Computed values

Compound & Space group & Case & Theory & Remark & Atomic volume [Å^3/atom] & observed \\
\hline
trigonal Ni2Au2In5Bi & P3m1, #156 & - & SevenNet-l3i5 (machine-learned potential) & doubtful: it relaxed to a cell whose proportions differ from the given one's by over 8% & 21.9 & - \\
triclinic C10H6Br2N4 & P-1, #2 & - & BEEF-vdW & - & 13.7 & - \\
orthorhombic TaNiPd & Pmmn, #59 & - & r2SCAN & - & 14.4 & - \\
orthorhombic Ga3Al3N5As & Pmm2, #25 & - & r2SCAN & - & 12.4 & - \\
orthorhombic Au9CuAg2 & Cmmm, #65 & 8 GPa & r2SCAN & - & 16.2 & - \\
orthorhombic WNi3 & Pmmn, #59 & - & EAM (force field) & doubtful: it relaxed to a cell whose proportions differ from the given one's by over 8% & 11.9 & - \\
trigonal Ge3Si2C & P3m1, #156 & uniaxial strain ε = +1.5% along [0001] & r2SCAN & - & 18.4 & - \\
tetragonal ErZrBi & P4/nmm, #129 & 3 GPa & PBEsol & - & 25.3 & - \\
TlSbTe2 & R-3m & - & PET-OMat-S (machine-learned potential) & - & 35.0 & volume 32.93 Å³/atom (diffraction) \\
orthorhombic NbW & Amm2, #38 & uniaxial strain ε = +0.8% along [001] & PBEsol & - & 16.5 & - \\
monoclinic C3H6O & P2_1/c, #14 & - & r2SCAN+D4 & - & 8.3 & volume 8.25 Å³/atom (295 K, diffraction) \\
BaSr3O3 & Imm2 & - & HSE06 & - & 27.7 & - \\
rhombohedral Fe5CoNi & R3m, #160 & - & MEAM (force field) & - & 11.6 & - \\
rhombohedral MgPb3S4 & R-3m, #166 & - & PET-OMAD-S (machine-learned potential) & - & 23.6 & - \\
rhombohedral TiWCo9Cu & R3m, #160 & - & EAM (force field) & - & 12.1 & - \\
Fe5CoNi2 & I4/mmm & -2% biaxial strain in the (001) plane & MACE-MPA-0 (machine-learned potential) & - & 11.4 & - \\